Computed values

cubic perovskite rubidium niobate by vdW-DF-C09 -> volume per atom 13 Å³/atom; vs experiment: RbNbO3 (P-1): volume = 17.24 Å³/atom (diffraction)
Sr$_{2}$ZrPbO$_{6}$ (Pmm2) by r2SCAN+rVV10 -> volume per atom 15 Å³/atom
WNb (Cmmm) by r²SCAN -> volume per atom 17 Å³/atom
polar orthorhombic hafnium dioxide (Pca2$_{1}$), +3% biaxial strain in the (001) plane by GGA-PBE -> volume per atom 12 Å³/atom; vs experiment: unstrained HfO2 (P21/c): volume = 11.53 Å³/atom (diffraction)